Calculated properties

When alpha-quartz GeO2 in P3221 is calculated with DFT-LDA, the cell volume per atom is 12.8 Å^3/atom. In the lab, it shows a volume of 13.54 Å³/atom (298 K, diffraction).